Calculated properties

Formula & Space group & System & experimental value & Theory & Remark & Result \\
\hline
L10 FeNi & P4/mmm & - & FeNi (alloy, Fm-3m): ordered moment = 2.6 μB (for Fe, neutron diffuse scattering) & PW91 & - & N(E) within ~0.4 eV of E$_{F}$ 0.705 states/eV per atom; DOS spin polarization near E$_{F}$ -48.73 %; largest on-site spin moment 2.758 μ_B \\
Pt$_{2}$SeTe & - & freestanding sheet, bilayer, parallel stacking, Se over Pt & - & PBE+D3(BJ) & doubtful & vacuum work function 4.54 eV \\
Al$_{2}$LaO$_{6}$Sb & P4/mmm & 2/2 superlattice & - & PBEsol & - & average electron effective mass 0.53 m_0 \\
CoFe$_{2}$NRh & P4/mmm & 1/1 superlattice & - & SevenNet-0 (machine-learned potential) & - & heat of formation -0.02 eV atom⁻¹ \\
NiOS & - & freestanding sheet, 180°-twisted bilayer, O-on-O stacking & - & LDA & - & N(E) within ~0.2 eV of E$_{F}$ 0.409 states/eV per atom \\
CoNiSi$_{4}$ & R-3m & - & - & r2SCAN & - & volume 12.6 Å³ per atom \\
FeCoNi & I4mm & - & Fe0.333Co0.333Ni0.333 (alloy, Fm-3m): saturation moment per atom = 1.702 μB (5 K, SQUID magnetometry) & PBEsol & - & magnetic moment 1.58 μB/atom \\
TaNb5N6 & P-62m & - & - & PW91 & - & N(E) within ~0.4 eV of E$_{F}$ 0.198 states/eV per atom \\
In$_{2}$SeTe & - & freestanding sheet, untwisted bilayer, Se facing a hollow of the other layer & - & PBE+D3(BJ) & - & bilayer binding energy 0.302 J m⁻² \\
IrPt & R-3m & 2 + 2 superlattice & - & PBEsol & - & ρ$_{0}$ × λ (∥ c) 5.916 10⁻¹⁶ Ω m² \\
AsSbSe$_{2}$Te & - & freestanding sheet, 180°-twisted bilayer, Se-on-Se stacking & - & PBE+D3(BJ) & - & computed VBM–CBM gap 0.46 eV \\
BiSbSeTe$_{2}$ & - & freestanding sheet, bilayer, parallel stacking, Te over Se & - & HSE06 & - & computed lowest direct bandgap 0.759 eV \\
TiTaSiGe & Pmm2 & - & - & AM05 & - & N(E) within ~0.4 eV of E$_{F}$ 0.473 states/eV per atom \\
NbSe$_{2}$ & - & freestanding sheet, 180°-twisted bilayer, Se-on-Se stacking & - & PBE & - & N(E) within ~0.2 eV of E$_{F}$ 0.886 states/eV per atom \\
Cl$_{6}$KTeTl & F-43m & 1/1 superlattice & - & PET-OMat-S (machine-learned potential) & - & heat of formation -1.23 eV atom⁻¹ \\
I$_{2}$Pb & - & freestanding sheet, parallel-stacked bilayer, I on top of I & - & PBE+D3(BJ) & - & bilayer binding energy 0.119 J m⁻² \\
BiGeS$_{4}$Sb & - & freestanding sheet, bilayer, parallel stacking, S over Ge & - & LDA & doubtful & vacuum work function 6.30 eV \\
GeO$_{8}$Si$_{2}$Sn & Pm & 1/1 superlattice & - & PBEsol & - & directional harmonic mean hole mass ⟨1/m$_{h}$*⟩⁻¹ 1.401 m_0 \\
Br$_{4}$ClCs$_{2}$ISn$_{2}$ & P4/mmm & 2/2 superlattice & - & r2SCAN & - & heat of formation -1.44 eV atom⁻¹ \\
GaSSbSe$_{2}$ & - & freestanding sheet, parallel-stacked bilayer, Se on top of Se & - & HSEsol & - & computed lowest direct bandgap 1.375 eV \\
CuAu-ordered AlGaAs2 & P-4m2 & - & - & PBEsol & - & computed VBM–CBM gap 1.00 eV \\
PdPtSe$_{2}$Te$_{2}$ & P2/m & 1/1 superlattice & - & AM05 & - & N(E) within ~0.4 eV of E$_{F}$ 0.403 states/eV per atom \\
GaIrRe$_{6}$ & P4/mmm & 1/1 superlattice & - & r2SCAN & - & heat of formation 0.10 eV atom⁻¹ \\
SSeSn & - & freestanding sheet, 180°-twisted bilayer, Se-on-S stacking & - & PBEsol+D3 & - & bilayer binding energy 0.184 J m⁻² \\